- Zr2N (P42/mnm): DFT (PBEsol) volume 16 Å³/atom
- Sn2Si3GeN8 (Pm): DFT (r2SCAN) volume 12 Å³/atom
- MoWB8 (C2/m), -1.2% uniaxial strain along [001]: PET-MAD-S 1.6 (machine-learned potential) volume 8 Å³/atom
- FeMn2Na6O6 (#15): PBE+U volume 14 Å³/atom
- Ga3PSb2 (#156): DFT (PBE) volume 27 Å³/atom
- HfNi2O6Ti (#146): PET-OMat-S (machine-learned potential) volume 11 Å³/atom
- BaCaO6Zr2 (#25): MACE-MPA-0 (machine-learned potential) volume 15 Å³/atom
- Nb2P3Ta (#8): DFT (PBEsol) volume 16 Å³/atom
- Ru3Ni (Cmc21), -2% uniaxial strain along [001]: DFT (PBE) volume 13 Å³/atom
- platinum silicide (PtSi) (#221): PET-OMAD-S (machine-learned potential) volume 14 Å³/atom; vs measured: PtSi (Pnma): volume 14.79 Å³/atom (diffraction)
- Al2As4Ga3P (#160): MACE-MPA-0+D3(BJ) (machine-learned potential) volume 22 Å³/atom
- Mo3Ru3Co (R3m), +1.5% biaxial strain in the (0001) plane: PET-OMat-S (machine-learned potential) volume 15 Å³/atom
- CaHg3 (#221): PET-OMat-S (machine-learned potential) volume 26 Å³/atom
- GaInO3 (#8): DFT (PBEsol) volume 12 Å³/atom; vs measured: GaInO3 (P63/mmc): volume 11.42 Å³/atom (diffraction)
- Al2GaN4Sc (#6), +1.5% [010] uniaxial strain: DFT (PBEsol) volume 12 Å³/atom
- BaSnZr2O6 (Pmm2): SevenNet-0 (machine-learned potential) volume 15 Å³/atom